{"compound": "tetragonal chromium monoboride", "space_group": "No. 141", "method": "GGA-PBEsol", "DOS near EF (about ±0.4 eV) [states/eV per atom]": 0.617}
{"compound": "VBi₂SbO₈", "space_group": "No. 13", "system": "2/2 SL", "method": "WC", "remark": "doubtful", "me* [mₑ]": 1.03}
{"compound": "Te₂Se", "system": "atomically thin sheet, parallel bilayer, Te-on-Se stacking", "method": "r2SCAN+rVV10", "remark": "doubtful", "ionization potential [eV]": 5.76}
{"compound": "ordered Ba₀.₅Sr₀.₅FeCoP₂", "space_group": "No. 21", "system": "1/1 SL", "method": "MACE-MPA-0 (machine-learned potential)", "volume per atom [Å³/atom]": 17.3}
{"compound": "IrTeF", "space_group": "No. 156", "method": "rev-vdW-DF2", "remark": "doubtful: two programs disagree under rev-vdW-DF2", "E_form [eV/atom]": -0.62}
{"compound": "potassium tantalate", "space_group": "No. 221", "experimental value": "electron mass 0.8 m_e (perovskite, density-of-states, Seebeck coefficient)", "method": "GGA-PBEsol", "remark": "doubtful: two programs disagree under PBEsol", "me* [mₑ]": 0.38}
{"compound": "tetragonal LaVO4", "space_group": "I41/amd", "experimental value": "LaVO4 (monoclinic monazite, P21/c): band gap 3.5 eV (powder)", "method": "SCAN+rVV10", "calculated bandgap [eV]": 3.40}
{"compound": "Sc4Au2TlCd", "space_group": "P4/mmm", "system": "1 + 1 superlattice", "method": "SevenNet-l3i5 (machine-learned potential)", "volume per atom [Å³/atom]": 21.7}
{"compound": "Sc₄BC", "space_group": "No. 74", "system": "1/1 SL", "method": "PET-MAD-S 1.6 (machine-learned potential)", "Hill shear modulus [GPa]": 39.26, "VRH-averaged elastic modulus E [GPa]": 95.10, "maximum zone-centre phonon frequency ω_max of the modelled cell [1/cm]": 513.1, "polycrystalline Poisson's ratio ν (Hill average)": 0.211, "longitudinal wave speed cL in a polycrystal [km s⁻¹]": 6.021, "vt (polycrystal) [km s⁻¹]": 3.644}
{"compound": "PtPdB", "space_group": "No. 31", "system": "1/1 SL", "method": "GGA-PBEsol", "volume per atom [Å³/atom]": 12.7}
{"compound": "TaHfCrC₃", "space_group": "No. 44", "method": "r²SCAN", "DOS near EF (about ±0.4 eV) [states/eV per atom]": 0.269, "spin polarization near the Fermi level [%]": 37.71, "largest on-site spin moment [μ_B]": 2.473}
{"compound": "SrY2Se4", "space_group": "P2/m", "method": "GGA-PBEsol", "volume per atom [Å³/atom]": 29.3}
{"compound": "ZrScP₂", "space_group": "No. 166", "method": "GGA-PBEsol", "volume per atom [Å³/atom]": 17.9}
{"compound": "ordered Fe₂Rb₀.₅K₀.₅Se₂", "space_group": "No. 123", "system": "1/1 SL", "method": "GGA-PBEsol", "volumetric mass density [g/cm^3]": 5.428, "average nearest-neighbor distance [Å]": 2.627, "cell parameter a [Å]": 3.697, "lattice parameter c [Å]": 14.86, "average distance between K and its 20 nearest neighbours [Å]": 3.701, "average distance between Rb and its 20 nearest neighbours [Å]": 3.788}
{"compound": "BiHfTe", "system": "atomically thin sheet, parallel bilayer, Te-on-Hf stacking", "method": "r2SCAN+D3(BJ)", "DOS near EF (about ±0.2 eV) [states/eV per atom]": 0.431, "binding energy per unit area between the two layers [J m⁻²]": 0.380}
{"compound": "Ga₂TeSSe", "space_group": "No. 9", "method": "HSE", "volume per atom [Å³/atom]": 29.3}
{"compound": "Hf2AuIn", "space_group": "I4/mmm", "method": "TPSS", "DOS near EF (about ±0.4 eV) [states/eV per atom]": 0.851}
{"compound": "ordered Zn₀.₅Hg₀.₅AsP", "space_group": "No. 160", "system": "2/2 SL", "method": "r²SCAN", "remark": "doubtful: it includes the strain energy of another functional's geometry", "E_form [eV/atom]": 0.17}
{"compound": "MoTaC₂", "space_group": "No. 187", "system": "3/3 SL", "method": "GGA-PBEsol", "E_form [eV/atom]": -0.22}
{"compound": "CuNi₂", "space_group": "No. 164", "method": "OFR2", "net magnetic moment μ [μ_B/atom]": 0.32}
{"compound": "Zn₄PtPdY₆", "space_group": "No. 47", "system": "2/2 SL", "method": "GGA-PBEsol", "volume per atom [Å³/atom]": 21.3}
{"compound": "LaNi", "space_group": "P63/mmc", "experimental value": "LaNi (Cmcm): band gap 0 eV (a metal, no gap)", "method": "MVS", "calculated bandgap [eV]": 0.00}
{"compound": "V₃Hf", "space_group": "No. 129", "method": "GGA-PBEsol", "volume per atom [Å³/atom]": 15.0}
{"compound": "ordered Hf₀.₅Ti₀.₅GeO₄", "space_group": "No. 13", "system": "2/2 SL", "method": "r²SCAN", "volume per atom [Å³/atom]": 9.9}